DFT results

When the (5 4 -1)-oriented surface of molybdenum in Im-3m, No. 229 (unreconstructed (110) vicinal) is calculated with LDA on rescaled PBEsol geometries (remark: not checked against measurements), the work function is 4.67 eV.
When Cu(111) with Au in a quarter of its top layer is calculated with RPBE (remark: the added element's arrangement is assumed), the work function is 4.75 eV.
When the (201) surface plane of hafnium monosilicide in Pnma, No. 62 (outer planes as cut: Hf/HfSi/Si/Si at depths of 0.0/0.6/1.2/1.5 Å, axes: 6.9 × 3.8 × 5.2 Å) is calculated with rev-vdW-DF2 (remark: not checked against measurements), the work function is 4.43 eV.
When the (211) surface plane of nickel monoaluminide in Pm-3m, No. 221 is calculated with rev-vdW-DF2 (remark: not checked against measurements), the work function is 4.61 eV. Experiment gives NiAl (CsCl structure (B2), Pm-3m) a work function of 4.81 eV ((110) face, photoemission low-energy cutoff).
We ran r²SCAN+rVV10 on the (0001) surface of ruthenium and found that its work function is 5.15 eV.
When the (211) surface plane of ruthenium monoaluminide in Pm-3m, No. 221 is calculated with rev-vdW-DF2 (remark: not checked against measurements), the work function is 4.75 eV.
When the (011) surface plane of iridium monosilicide in Pnma, No. 62 (outer planes as cut: Ir2/Ir2/Si2/Si2 at depths of 0.0/0.3/1.1/2.1 Å, axes: 5.6 × 3.3 × 6.3 Å) is calculated with r²SCAN+rVV10//rev-vdW-DF2 (remark: not checked against measurements), the work function is 5.15 eV. Measurements on IrSi (Pnma) find a work function of 5.08 eV (photoemission in UHV).